La₃RuPb (space group Pm-3m) / r2SCAN / formation energy per atom: -0.56 eV/atom
Nb₆GeSb (space group Pm-3) / PBEsol (remark: doubtful: the average over energy may be far from the value at the Fermi level itself, and can even change the other way) / density of electronic states g(E) within roughly 0.2 eV on either side of the Fermi level: 1.165 states/eV per atom
Ni5In3 (space group Cmmm), -1.6% biaxial strain in the (010) plane / SevenNet-l3i5 (machine-learned potential) / E_strain: 3.583 meV per atom / mean in-plane stress σ∥ (positive = tensile): -2.567 GPa
NiCu₂Sn₄ (space group R-3m), -4.5% (0001) biaxial strain, out-of-plane dimension fixed / PBEsol / calculated VBM–CBM gap: 0.00 eV
In₃Y₄BN₈ (space group P3m1) / LAK / hole conductivity effective mass (directional harmonic mean): 4.701 m0
C₆H₁₄N₂ (space group P2₁/c), under biaxial strain of +1.5% in the (001) plane / PET-MAD-S 1.6+D3(BJ) (machine-learned potential) / atomic volume: 7.7 A^3/atom [observed: unstrained C6H14N2 (P21/c): volume 8.56 Å³/atom (170 K, diffraction)]
Pb2NbO4 (space group I4/mmm) / r2SCAN / atomic volume: 15.1 A^3/atom
NaCl-type NpBi / MACE-MPA-0 (machine-learned potential) (remark: doubtful: the cell is unstable against strain in DFT) / polycrystalline longitudinal elastic wave velocity vl: 2.818 km s⁻¹ / isotropic aggregate VS: 1.605 km s⁻¹ / Debye characteristic temperature from elastic data: 166.1 K
Pb₂SiS₄ (space group Ama2) / r2SCAN / ρ_calc: 5.431 g/cm³ / average nearest-neighbor distance: 2.341 Å / cell parameter a: 9.679 Å / lattice parameter b: 9.923 Å / unit-cell parameter c: 7.268 Å / mean first-shell distance ⟨R⟩ for the Pb site: 3.018 Å [observed: Pb2SiS4 (monoclinic, P21/c): density 5.44 g/cm³ (directly measured density)]
NbPt₂S₄Se₂ (space group C2/m) / GFN1-xTB (tight binding) / density of electronic states g(E) within roughly 0.2 eV on either side of the Fermi level: 0.743 states/eV per atom
α-PbO2-type SnO2 (space group Pbcn), +2.4% uniaxial strain along [001], other dimensions held / TASK / 50th-percentile optical transition energy: 10.93 eV
ordered PbS₀.₅Se₀.₅, atomically thin sheet / LDA (remark: doubtful) / hole conductivity effective mass (directional harmonic mean): 0.141 m0
Hf₂NbVN₄ (space group P-1), P-1 site ordering, fraction of unlike pairs = 60% / r2SCAN / calculated VBM–CBM gap: 0.00 eV
Cu₂Co₃ (space group Fmmm), at a pressure of 5 GPa / WC / calculated VBM–CBM gap: 0.00 eV
CsCrO2 (space group Fd-3m) / HLE17 / net magnetic moment μ: 0.75 μB/atom
β-V₂O₅ (space group P2₁/m) / rev-vdW-DF2 / atomic volume: 11.5 A^3/atom [observed: V2O5 (Pmmn): volume 12.65 Å³/atom (diffraction)]
Zn4S3Se (space group P-4m2) / B3PW91 / calculated VBM–CBM gap: 3.36 eV
Be₃ZnS₃Te (space group Pm) / HSE06 / onset energy of strong light absorption (abs. coeff. 10/μm): 4.604 eV / reflectance at 589 nm: 17.69 % / optical constant n at 589 nm: 2.452 / Im(ñ) at 589 nm: 0.000 / optical constant n at 193 nm: 3.369 / Im(ñ) at 193 nm: 1.311
NaAgC₂N₂ (space group R-3m) / PBEsol / incompressibility: 22 GPa
Au₂InSn₄ (space group R-3m) / PBEsol / atomic volume: 25.2 A^3/atom
GaSiO3 (space group P-31m), +1.5% shear strain between [1-100] and [0001] / QSGW / calculated minimum vertical band gap: 7.507 eV
BeCu₂PbSe₄ (space group Ama2), [010]–[001] shear strain: +3% / BEEF-vdW / density of electronic states g(E) within roughly 0.4 eV on either side of the Fermi level: 0.422 states/eV per atom
ordered ScGa₀.₅Al₁.₅ (space group R-3m) / PBEsol / density of electronic states g(E) within roughly 0.2 eV on either side of the Fermi level: 0.583 states/eV per atom / VRH shear modulus G: 71.84 GPa / E_Hill: 171.4 GPa / elastic tensor component C11: 188.7 GPa / elastic tensor component C12: 43.73 GPa / elastic tensor component C13: 47.48 GPa
Fe2Pd8Ni (space group C2/m) / EAM (force field) (remark: without LO-TO splitting) / highest-frequency Γ mode without LO–TO splitting: 220 cm-1